HSE06 hybrid DFT predicts that orthorhombic CsGeB₃O₇ [Pna2₁] has a lattice constant a of 9.616 Å, a lattice constant b of 10.111 Å and a lattice constant c of 7.034 Å. Experimentally, it has a = 9.542, b = 9.823, c = 7.009 Å (293 K, diffraction, on the paper's own axes). RPBE predicts that antigorite m = 17 (Mg₄₈Si₃₄O₁₄₇H₆₂) has a lattice constant a of 7.661 Å, a lattice constant b of 9.430 Å, a lattice constant c of 44.364 Å and a cell angle β of 91.55 degrees. rVV10 predicts that cubic BaB₆ [Pm3̄m] has a lattice constant a of 4.275 Å. As measured, it has a = 4.28 Å (CaB6 type, X-ray diffraction). RPBE gives orthorhombic Sn₂Ga₂S₅ [Pna2₁] a lattice constant a of 13.061 Å, a lattice constant b of 6.601 Å and a lattice constant c of 11.295 Å. Measurements on it find a = 12.41, b = 6.22, c = 10.88 Å (diffraction, on the paper's own axes). vdW-DF-cx predicts that scheelite YLiF₄ has a lattice constant a of 5.194 Å and a lattice constant c of 10.721 Å. Measurements on YLiF4 (I41/a) find a = 5.175, c = 10.74 Å (scheelite type). r2SCAN+rVV10 predicts that delafossite CuInO2 [R-3m] has a lattice constant a of 3.292 Å and a lattice constant c of 17.303 Å. In the lab, it shows a = 3.292, c = 17.388 Å (delafossite). r2SCAN0 gives monoclinic YK₃F₆ a lattice constant a of 6.274 Å, a lattice constant b of 6.543 Å, a lattice constant c of 10.797 Å and a cell angle β of 124.20 degrees. Experimentally, it has a = 6.338, b = 6.543 Å (single crystal, single-crystal X-ray diffraction, on the paper's own axes). AM05 predicts that cubic AlZr₃ [Pm3̄m] has a lattice constant a of 4.330 Å. In the lab, it shows a = 4.381 Å (L1_2). MS2 predicts that cubic Pd₃Li₂B [P4₃32] has a lattice constant a of 6.741 Å. When it is measured, a = 6.7 Å (polycrystal, electron diffraction). vdW-DF3-opt2 predicts that tetragonal Au₂Y [I4/mmm] has a lattice constant a of 3.713 Å and a lattice constant c of 8.996 Å. Experiment gives it a = 3.691, c = 8.959 Å (MoSi2 type). r2SCAN+D3 predicts that orthorhombic NiB [Cmcm] has a lattice constant a of 2.899 Å, a lattice constant b of 7.285 Å and a lattice constant c of 2.952 Å. Measurements on it find a = 2.925, b = 7.396, c = 2.966 Å (diffraction, on the paper's own axes). revTPSS predicts that cubic AlFe₃ [Fm3̄m] has a lattice constant a of 5.672 Å. Experimentally, it has a = 5.78 Å (DO3, quoted for 25-35 at.% Al). PBE+D3 gives Hf3Ge2 [P4/mbm] a lattice constant a of 7.096 Å and a lattice constant c of 3.665 Å. As measured, it has a = 7.06, c = 3.72 Å (U3Si2 type). rev-vdW-DF2 predicts that Heusler GaMnRu₂ has a lattice constant a of 5.956 Å. As measured, GaMnRu2 (Fm-3m) has a = 5.992 Å (L21, 298 K). PBE+D3 predicts that tetragonal AgTlTe₂ [I4̄m2] has a lattice constant a of 3.417 Å and a lattice constant c of 19.323 Å. Measurements on it find a = 3.92, c = 15.22 Å (298 K). PBE0 predicts that rock-salt KH has a lattice constant a of 5.673 Å. Experiment gives it a = 5.71 Å (powder, 300 K). HSEsol gives cubic SrF₂ [Fm3̄m] a lattice constant a of 5.737 Å. In experiments on it, a = 5.78 Å. r2SCAN+rVV10 predicts that LiNiPO4 [Pnma] has a lattice constant a of 9.955 Å, a lattice constant b of 5.816 Å and a lattice constant c of 4.655 Å. Measurements on it find a = 10.02 Å (olivine, orthorhombic Pnma, Pnma setting, on the paper's own axes). PBE+D3 predicts that 1T-SnSe2 [P-3m1] has a lattice constant a of 3.840 Å and a lattice constant c of 6.010 Å. Measurements on it find a = 3.811 Å (CdI2 type (C6)). r2SCAN0 gives NaFeO2 [Pna21] a lattice constant a of 5.665 Å, a lattice constant b of 7.069 Å and a lattice constant c of 5.341 Å. In the lab, NaFeO2 (Pna21) shows a = 5.672, b = 7.136, c = 5.377 Å (diffraction, on the paper's own axes). DFT (PBEsol) predicts that alpha-Sn₂Hg₃K₂S₈ has a lattice constant a of 19.558 Å, a lattice constant b of 9.869 Å and a lattice constant c of 8.500 Å. Experimentally, Sn2Hg3K2S8 (Aea2) has a = 19.563, b = 9.853, c = 8.467 Å (293 K, diffraction, on the paper's own axes). r2SCAN meta-GGA gives alpha-MnS [Fm3̄m] a lattice constant a of 5.174 Å. Experimentally, it has a = 5.226 Å (α, NaCl type). vdW-DF-cx gives β-MnB a lattice constant a of 5.396 Å, a lattice constant b of 2.970 Å and a lattice constant c of 4.087 Å. Measurements on it find a = 5.58, b = 2.98, c = 4.15 Å (room-temperature XRD, on the paper's own axes). optB86b-vdW gives monoclinic Nb₂Rb₃AsSe₁₁ [Cc] a lattice constant a of 15.037 Å, a lattice constant b of 13.241 Å, a lattice constant c of 9.998 Å and a cell angle β of 99.32 degrees. DFT (PBEsol) predicts that orthorhombic VCuRb₂S₄ [Fddd] has a lattice constant a of 5.365 Å, a lattice constant b of 13.245 Å and a lattice constant c of 23.231 Å. Experiment gives VCuRb2S4 (Fddd) a = 5.448, b = 13.31, c = 23.431 Å (X-ray diffraction, on the paper's own axes). rVV10 predicts that hcp Ru [P63/mmc] has a lattice constant a of 2.746 Å and a lattice constant c of 4.333 Å. Experimentally, it has a = 2.706, c = 4.282 Å (close-packed hexagonal). revPBE gives L12 ZrRh3 [Pm-3m] a lattice constant a of 3.973 Å. In the lab, it shows a = 3.927 Å. BLYP predicts that TaPt3 [P21/m] has a lattice constant a of 5.012 Å, a lattice constant b of 5.691 Å, a lattice constant c of 9.549 Å and a cell angle β of 100.60 degrees. BEEF-vdW predicts that trigonal Cu₃MgO₆H₆Cl₂ [P3̄m1] has a lattice constant a of 6.379 Å and a lattice constant c of 5.901 Å. In the lab, it shows a = 6.273, c = 5.747 Å (293 K, diffraction). SCAN predicts that ZnWO4 [P2/c] has a lattice constant a of 4.661 Å, a lattice constant b of 5.721 Å, a lattice constant c of 4.891 Å and a cell angle β of 90.47 degrees. In experiments on it, a = 4.68, b = 5.712, c = 4.933 Å (wolframite, powder x-ray diffraction, on the paper's own axes). B3LYP gives calcite-type VBO₃ a lattice constant a of 4.642 Å and a lattice constant c of 14.728 Å. Experiment gives it a = 4.573, c = 14.32 Å (diffraction). AM05 gives cubic SnMg₂ a lattice constant a of 6.756 Å. Experiment gives it a = 6.77 Å (fluorite type).